Co₂Pt₂NiAl in P4mm | LDA (remark: doubtful: it includes the strain energy of another functional's geometry) | heat of formation: -0.2 eV per atom
Co₃Ni in Pmmn | MEAM (force field) | Hill-averaged shear modulus GH: 88.21 GPa | VRH Young's modulus: 230.2 GPa | ν_VRH: 0.305 | longitudinal sound velocity vl (polycrystalline): 5.962 km s⁻¹ | transverse elastic wave velocity in the polycrystal: 3.158 km s⁻¹ | Debye temperature from elastic constants: 471.8 K
K₃NO₃ in I4cm | r²SCAN | unit-cell parameter a: 7.157 Å | unit-cell parameter c: 10.37 Å; vs experimental value: a = 7.269, c = 10.463 Å (diffraction)
(100) TaNiSi surface in Pnma, d_slab = 9.2 Å | HSE06 | WF: 4.9 eV
In₂BPAs₂ in Imm2 | SevenNet-0 (machine-learned potential) (remark: doubtful: it relaxed to a cell whose proportions differ from the given one's by over 8%) | atomic volume: 22 Å^3/atom
(100) NbW surface in P4/nmm, d_slab = 11.3 Å | HSE06 | theoretical band gap Eg: 0.0 eV
Ti2TaNbN4 in I4/mmm, (100) surface, 8.6 Å film | HSE06 | WF: 2.8 eV
InGa₃PSb₃ in P1 | r2SCAN+SOC (remark: doubtful: it includes the strain energy of another functional's geometry) | heat of formation: -0.2 eV per atom
NiCo₂Ge₂ in P6̄m2 | LDA (remark: not the ground state) | total magnetic moment per atom: 0.2 μB/atom
(100) Ta₂NbO₆ surface in P4₂/mnm, d_slab = 9.9 Å | LDA | E_vac − E_VBM: 5.3 eV
V₂Se in P4/nmm | rVV10 | electronic density of states near the Fermi level (within about 0.2 eV): 0.887 states/eV per atom
Ba₄SbSe₂Br in I4/mmm | PBEsol | unit-cell parameter a: 6.690 Å | unit-cell parameter c: 13.43 Å
Pd₆CuZn₂ in Fmmm | HSE06 | electronic density of states near the Fermi level (within about 0.2 eV): 0.258 states/eV per atom
CaLa₃Se₄ in Pm3̄m, neutral antisite La on the Ca sublattice, 32-atom host supercell, chemical potentials taken from the elemental phases | HSE06 (remark: doubtful: it includes the strain energy of another functional's geometry) | defect formation enthalpy ΔHf: -0.3 eV
Nb3Ir in Pm-3n, Hf substituting for Ir, 1 in 8 | HSE06 (remark: doubtful) | energy of substitution: 3.0 eV
Hf₃S₃Se₂Te in Cm, 2D slab, number of layers: 2 | r2SCAN-L | theoretical band gap Eg: 0.4 eV